Formula  Space group  Case  Method  Remark  Cell volume per atom [Å^3/atom]  experimental value
CaMg2N2  P-3m1  -  r2SCAN meta-GGA  -  13.1  -
1T-NbSe2  -  uniaxially strained by -0.75% along [1-100]  rVV10  -  22.6  unstrained NbSe2 (P-6m2): volume = 22.24 Å³/atom (diffraction)
TlAsF6  R-3  -  r2SCAN meta-GGA  doubtful: two programs disagree under PBEsol  15.2  -
Si4As7N  R3  -  r2SCAN meta-GGA  -  17.0  -
BaY2ZnSe5  I4/mcm  -  DFT (PBEsol)  -  24.3  -
BBr3  P63/m  at 4 GPa  PET-OMAD-S+D3(BJ) (machine-learned potential)  -  22.4  BBr3 (P63/m) at ambient pressure: volume = 30.65 Å³/atom (diffraction)
ZnSnAs2  R3m  -  HSE12s  -  25.5  ZnSnAs2 (I-42d): volume = 25.04 Å³/atom (diffraction)
MnIrCoGe  F-43m  -  DFT-LDA  -  12.5  -
K2AgSbO4  I-4  +2% biaxial strain parallel to (001)  r2SCAN meta-GGA  -  18.5  -
Hf2AlN  Immm  -  HSE06 hybrid DFT  -  15.8  -
SrGa2H2  P-3m1  -  PET-OMat-S (machine-learned potential)  -  15.8  volume = 15.71 Å³/atom (diffraction)
Ca2MgZnGa4Al2  C222  -  TM  -  19.5  -
Cu2ZnSiSe2Te2  Fmm2  uniaxially strained by +2% along [001]  HISS  -  24.0  -
CaFe2O3  Immm  -  MACE-MPA-0 (machine-learned potential)  -  11.9  -
CrPd4Au  Pmmm  -  HSE06 hybrid DFT  -  15.5  -
Co4Zn  I4/m  at a pressure of 12 GPa  r2SCAN meta-GGA  -  10.6  -